Calculated properties

Task: estimate the MS-PBEl result for KNdO2 (R-3m) (+1.5% biaxial strain in the (10-10) plane).
Answer: net spin moment 0.8 μB per atom

Task: estimate the PBEsol result for Hg3SnSe2Br6 (C2/m).
Answer: electron band mass 0.50 m_e

Experimentally, unstrained Ta2O5 (Amm2) has a band gap of 4.0 eV (powder, diffuse reflectance).
Task: estimate the PBEsol result for Ta2O5 (tantalum pentoxide) (Pmmn) (uniaxial strain ∥ [100]: +1%, transverse dimensions constant).
Answer: calculated E_gap 2.1 eV

Q: What does r2SCAN give for Ag2YGaGeO6 (C2)?
A: The formation energy from the elements is -1.8 eV/atom.

Task: estimate the PBEsol+DMFT result for NaAgCrO4 (I-4).
Answer: largest lasting magnetic moment of any d shell in the paramagnetic regime 0.000 μB and max. instantaneous d moment 1.686 μB

Q: What does LDA give for BaMnCO3F2 (P63/m) (without spin polarization) (remark: doubtful: it includes the strain energy of another functional's geometry)?
A: The total energy relative to the ferromagnetically initialized calculation is 2326 meV per Mn atom.

Task: estimate the HSE12s result for MnNiS2O8 (P-3m1) (remark: doubtful).
Answer: m_h* (harmonic average over directions) 2.232 m_e

Task: estimate the PBEsol result for the Sr-Al-Zn compound SrAl6Zn4 (P-6m2).
Answer: atomic volume 18 Å^3/atom

Task: estimate the PET-OMat-S (machine-learned potential) result for the calcium iridium zinc carbide Ca2IrZnC (P4/mmm).
Answer: atomic volume 20 Å^3/atom

Q: What does r2SCAN give for the hafnium zirconium nitride Hf2Zr2N3 (R3m) (+1.6% axial strain in the [0001] direction)?
A: The N(E) within ~0.2 eV of E_F is 0.627 states/eV per atom, the total energy per atom referenced to zero strain is 3.522 meV per atom and the uniaxial stress σ (positive in tension) is 5.343 GPa.

Task: estimate the r2SCAN result for Sc2Sb4O8BrCl (I4/mmm).
Answer: Debye temperature (elastic) 401.0 K

Task: estimate the PET-OMat-S (machine-learned potential) result for the chromium nickel selenide Cr5NiSe8 (P2/m).
Answer: atomic volume 19 Å^3/atom